r2SCAN+U predicts that rhombohedral cesium radium vanadium fluoride Cs$_2$Ra$_2$V$_3$F$_{12}$ [#148] has a density of 5.49 g/cm³ and an energy above competing phases of 56 meV/atom.
DFT (r2SCAN) predicts that tetragonal VMn$_4$B$_2$P [#140] has a density of 6.46 g/cm³, an energy above competing phases of 46 meV/atom, a cohesive energy of 4.68 eV/atom and a states at Fermi level of 0.33 per eV per atom.
r2SCAN+rVV10 predicts that rocksalt SnAs has a density of 6.85 g/cm³, an energy above competing phases of -8 meV/atom, a cohesive energy of 3.35 eV/atom and a states at Fermi level of 0.30 per eV per atom.
r2SCAN+D4 gives NbI3F2 [P21/m] a density of 4.47 g/cm³ and an energy above competing phases of 67 meV/atom.
r2SCAN+U predicts that MnUF6 [P21/m] has a density of 6.86 g/cm³.
r2SCAN+U gives Sr2NiIrO6 [R-3] a density of 7.12 g/cm³.
r2SCAN+rVV10 predicts that BaCaCl4 [P21/c] has a density of 2.95 g/cm³ and a cohesive energy of 4.50 eV/atom.
DFT (r2SCAN) gives trigonal iron hafnium nitride Fe$_4$HfN$_5$ [#156] a density of 6.94 g/cm³, an energy above competing phases of 36 meV/atom, a cohesive energy of 5.40 eV/atom and a states at Fermi level of 0.10 per eV per atom.
r2SCAN+rVV10 gives cubic RbAu intermetallic [#221] a density of 7.17 g/cm³ and a cohesive energy of 2.56 eV/atom. When RbAu (Pm-3m) is measured, the density is 6.78 g/cm³ (CsCl type).
DFT (PBE) gives hexagonal HfNi$_2$Be$_3$ intermetallic [#191] (NM calculation) a density of 7.97 g/cm³, a cohesive energy of 4.96 eV/atom and a states at Fermi level of 0.72 per eV per atom.
r2SCAN+U predicts that monoclinic calcium cobalt iron oxide Ca$_2$CoFeO$_6$ [#14] has a density of 4.55 g/cm³, an energy above competing phases of 38 meV/atom and a states at Fermi level of 0.02 per eV per atom.
DFT (r2SCAN) gives trigonal hafnium sulfide HfS$_2$ [#164] a density of 5.70 g/cm³, an energy above competing phases of -96 meV/atom and a cohesive energy of 5.89 eV/atom. When HfS2 (P-3m1) is measured, the density is 6.03 g/cm³ (hexagonal, theoretical density).
r2SCAN+rVV10 predicts that orthorhombic ordered Hg$_{0.5}$Cd$_{0.5}$Se [#19] has a density of 7.00 g/cm³, an energy above competing phases of 51 meV/atom and a cohesive energy of 2.31 eV/atom.
DFT (r2SCAN) gives hexagonal sodium lanthanum tin germanide Na$_3$La$_3$SnGe$_2$ [#189] a density of 4.96 g/cm³, a cohesive energy of 3.48 eV/atom and a states at Fermi level of 0.13 per eV per atom.
DFT (PBE) gives Sc3OsC4 [Immm] a density of 6.67 g/cm³, an energy above competing phases of -2 meV/atom, a cohesive energy of 6.97 eV/atom and a states at Fermi level of 0.32 per eV per atom.
r2SCAN+D4 predicts that (As4S4)(SBr2) [P1] has a density of 3.26 g/cm³.
DFT (PBE) gives Gd2S3-type Sc$_2$O$_3$ a density of 4.33 g/cm³, an energy above competing phases of 167 meV/atom and a cohesive energy of 6.90 eV/atom. Experimentally, Sc2O3 (Ia-3) has a cohesive energy of 7.03 eV per atom (with the zero-point motion left in, extrapolated to 0 K, from enthalpies of formation and atomisation). Experimentally, Sc2O3 (cubic, Ia-3) has a density of 3.86 g/cm³ (293 K).
DFT (r2SCAN) gives orthorhombic potassium lanthanum technetium oxide KLaTc$_2$O$_6$ [#63] a density of 6.29 g/cm³, an energy above competing phases of 8 meV/atom and a cohesive energy of 5.75 eV/atom.
r2SCAN+rVV10 predicts that monoclinic cesium bismuth selenide Cs$_4$Bi$_5$Se$_{10}$ [#12] has a density of 5.98 g/cm³, an energy above competing phases of 44 meV/atom, a cohesive energy of 3.06 eV/atom and a states at Fermi level of 0.76 per eV per atom.
r2SCAN+U gives monoclinic CsCrBr$_2$Cl [#9] a density of 4.06 g/cm³ and an energy above competing phases of 8 meV/atom.
DFT (r2SCAN) predicts that rhombohedral magnesium nickel oxide Mg$_2$Ni$_3$O$_5$ [#166] has a density of 5.54 g/cm³ and a cohesive energy of 5.05 eV/atom.
DFT (PBE) gives Rb2MnF6 [P63mc] a density of 3.57 g/cm³, an energy above competing phases of 5 meV/atom and a cohesive energy of 4.09 eV/atom. Experiment gives it a density of 3.98 g/cm³ (hexagonal, K2MnF6 type, X-ray density).
DFT (r2SCAN) gives hexagonal GdCdZn intermetallic [#194] a density of 8.24 g/cm³, a cohesive energy of 2.54 eV/atom and a states at Fermi level of 0.644 per eV per atom.
DFT (r2SCAN) gives PbFCl-type SrBrF a density of 4.70 g/cm³, an energy above competing phases of -60 meV/atom and a cohesive energy of 4.72 eV/atom.
DFT (r2SCAN) predicts that cubic Th$_{12}$Co$_6$Zn intermetallic [#204] has a density of 11.02 g/cm³, a cohesive energy of 5.41 eV/atom and a states at Fermi level of 0.924 per eV per atom.
hybrid DFT (HSE06) gives Ba18Dy7Ga5O36 [P321] a density of 6.92 g/cm³ and an energy above competing phases of 66 meV/atom.
DFT (PBE) predicts that SmPd2O4 [I41/a] has a density of 8.07 g/cm³, an energy above competing phases of -57 meV/atom and a states at Fermi level of 0.66 per eV per atom.
DFT (PBE) predicts that orthorhombic sodium beryllium arsenide NaBe$_4$As$_3$ [#63] has a density of 3.77 g/cm³, an energy above competing phases of -7 meV/atom and a cohesive energy of 3.33 eV/atom.
r2SCAN+rVV10 predicts that Sb2S3 [P21/m] has a density of 4.51 g/cm³, an energy above competing phases of 21 meV/atom and a cohesive energy of 3.26 eV/atom. Experimentally, Sb2S3 (Pnma) has a cohesive energy of 3.12 eV per atom (heats of formation). Experimentally, Sb2S3 (stibnite, Pnma) has a density of 4.63 g/cm³ (specific gravity of mineral).
DFT (r2SCAN) predicts that orthorhombic potassium gold telluride KAuTe [#74] has a density of 5.71 g/cm³ and an energy above competing phases of 16 meV/atom.
DFT (r2SCAN) predicts that Rb2NaPbAs2 [Ibam] has a density of 4.58 g/cm³, an energy above competing phases of 2 meV/atom, a cohesive energy of 2.35 eV/atom and a states at Fermi level of 0.29 per eV per atom.
DFT (r2SCAN) predicts that orthorhombic scandium nickel platinum phosphide Sc$_2$NiPtP$_2$ [#31] has a density of 7.57 g/cm³, an energy above competing phases of 15 meV/atom, a cohesive energy of 5.50 eV/atom and a states at Fermi level of 0.032 per eV per atom.